DFT results

LaFeSi [#129], under uniaxial strain of +1% in the [110] direction, other dimensions fixed by DFT-PBEsol → lowest optical phonon at the zone centre (negative if imaginary) 95.49 cm⁻¹
W2Mo [#164], +1.5% (0001) biaxial strain, out-of-plane dimension fixed by WC → calculated band gap 0.00 eV
Hg3SiTe [#47] by MACE-MPA-0 (machine-learned potential) → shear modulus (Hill average) 9.79 GPa, Young's modulus (Hill average) 26.71 GPa
CaMg2Sb2 [#164], -0.75% isotropic strain within the (0001) plane by DFT-PBEsol → volume 27.6 Å³ per atom; vs lab value: unstrained CaMg2Sb2 (P-3m1): volume = 28.51 Å³/atom (diffraction)
4H-germanium by GFN1-xTB (tight binding) → bulk modulus 70 GPa; vs lab value: Ge (phase not stated): bulk modulus = 76.5 GPa (single crystal, 77.2 K, from single-crystal elastic constants)
InGa5P6 [#8] by DFT-PBE → electron effective mass 0.13 electron masses
NaLi2CuHfSe4 [P-42m] by DFT-PBE (remark: doubtful) → electron effective mass 0.89 electron masses
ordered AlP0.75Sb0.25 [#160] by PET-OMAD-S (machine-learned potential) → lowest optical phonon at the zone centre (negative if imaginary) 51.68 cm⁻¹
CuPt-ordered In0.5Ga0.5Sb, under 4 GPa pressure by PET-OMAD-S+D3(BJ) (machine-learned potential) → lowest optical phonon at the zone centre (negative if imaginary) 20.36 cm⁻¹
CsScPBr [R3m] by DFT-PBE → calculated band gap 1.80 eV
PbHgSeTe [#156] by DFT-PBE → elastic constant C11 42.23 GPa, elastic constant C12 20.37 GPa, elastic constant C13 15.27 GPa, elastic constant C33 30.45 GPa, elastic constant C44 -8.65 GPa
InAlPAs [#25], -3% isotropic strain within the (001) plane by SevenNet-l3i5 (machine-learned potential) → energy relative to the unstrained cell 13.60 meV/atom, mean in-plane stress, positive in tension -2.941 GPa
ordered Sc0.5Al0.5N [#166] by PET-OMat-S (machine-learned potential) → lowest optical phonon at the zone centre (negative if imaginary) 205.7 cm⁻¹
Ge2SbAsTe5 [#156] by DFT (LDA) → calculated band gap 0.23 eV
Sr2PbSnF8 [#99] by SevenNet-l3i5+D3(BJ) (machine-learned potential) → formation energy -3.14 eV per atom
WMo [Cmmm], -1.6% uniaxial strain along [001] by EAM (force field) → lowest optical phonon at the zone centre (negative if imaginary) 159.2 cm⁻¹
Co2CuAl2 [#166], -1.2% isotropic strain within the (0001) plane by PET-OMat-S (machine-learned potential) → energy relative to the unstrained cell 3.016 meV/atom, mean in-plane stress, positive in tension -3.250 GPa
zinc-blende GaN [F-43m], +2.4% uniaxial strain along [001], other dimensions held by GW (G0W0 from PBE) → calculated band gap 2.17 eV; vs lab value: unstrained GaN (cubic, F-43m): band gap = 3.3 eV
Pt2Cu3Al3 [#187] by DFT (LDA) → formation energy -0.47 eV per atom
Ba2NiOsO6 [#164] by DFT-r2SCAN → magnetic moment 0.40 μB per atom; vs lab value: saturation moment per atom = 0.071 μB (powder, 5 K, SQUID isothermal magnetization)
BaSrHf2O6 [#123], under uniaxial strain of +2% in the [010] direction, other dimensions fixed by PBE+D3(BJ)-ATM → electron effective mass 0.49 electron masses
TaSnSi8C10 [#160] by DFT-PBEsol → formation energy -0.02 eV per atom
ScBiAl2O6 [#146], under uniaxial strain of +1.6% in the [0001] direction, other dimensions fixed by PBE0 (remark: doubtful: the step to a band edge, which was taken from another method's bands, may not hold here) → calculated band gap 5.04 eV
MoReS2Te2 [#187] by rev-vdW-DF2 → density of states within about 0.2 eV of the Fermi level 0.337 states/eV per atom
Pb2SSe [R-3m], +2% biaxial strain in the (11-20) plane by DFT-PBE (remark: without LO-TO splitting) → highest zone-center phonon 178 cm⁻¹
ordered CdSe0.5Te0.5 [#156] by DFT-PBE (remark: doubtful: it includes the strain energy of another functional's geometry) → energy relative to the R3m structure 2.58 meV/atom
lonsdaleite silicon by DFT-PBEsol → density 2.328 g/cm³, mean distance to the nearest neighbour 2.348 Å, lattice constant a 3.825 Å, lattice constant c 6.325 Å, shortest distance from Si to another atom 2.348 Å; vs lab value: a = 3.8, c = 6.28 Å (Si(IV), hexagonal hP4, 293 K, metastable phase); Si (diamond type, Fd-3m): density = 2.33 g/cm³
Mn3Co4Ni [#38] by DFT-PBEsol → formation energy 0.02 eV per atom
WNb2SnS8 [#12] by GFN1-xTB (tight binding) → lowest optical phonon at the zone centre (negative if imaginary) 31.28 cm⁻¹
Tl9Sb2AsS9 [#156], +3% (11-20) biaxial strain, out-of-plane dimension fixed by RPBE → hole mass (harmonic mean over directions) 1.535 m_e
hexagonal diamond tin by DFT-PBEsol → lowest optical phonon at the zone centre (negative if imaginary) 25.01 cm⁻¹
tetragonal BaNi2As2 [I4/mmm], +0.75% biaxial strain in the (001) plane by DFT-PBEsol → strain normal to the (001) plane -1.102 %